First-principles data

compound	space group	system	functional	result	measured
Ba₂TiTaO₆	No. 123	biaxial ε∥ = -1%, (100) plane	PET-OMat-S (machine-learned potential)	atomic volume 14 Å^3/atom	-
Pb2RuMnO6	I4/m	-	PBE+U	formation enthalpy -1.6 eV/atom	-
In2S3	Imm2	-	PET-MAD-S 1.6 (machine-learned potential)	atomic volume 27 Å^3/atom	In2S3 (R-3c): volume 21.83 Å³/atom (diffraction)
Ta2Se8I	I422	+1.6% biaxial strain in the (001) plane, other dimensions held	PET-OMat-S (machine-learned potential)	strain energy 1.384 meV atom⁻¹; mean in-plane stress σ∥ (positive = tensile) 0.461 GPa	-
Cd₃SnS₄	No. 65	-	GGA-PBEsol	calculated density 5.876 g/cm³; mean NN distance 2.713 Å; lattice parameter a 7.739 Å; cell length b 10.96 Å; cell length c 3.893 Å; mean distance d_avg of the 2 nearest atoms from the Sn site 2.798 Å	-
GeSb₂Te₄	-	nanosheet, uniaxial ε = +4% along the shortest lattice translation	PET-OMat-S (machine-learned potential)	strain energy 5.913 meV atom⁻¹; uniaxial membrane stress (negative in compression) 2.056 N/m	-
GeSe	-	nanosheet	LDA	CBM depth below vacuum 3.6 eV	-
BaSrZr₂O₆	No. 65	-	MACE-MPA-0+D3(BJ) (machine-learned potential)	formation enthalpy -3.5 eV/atom	-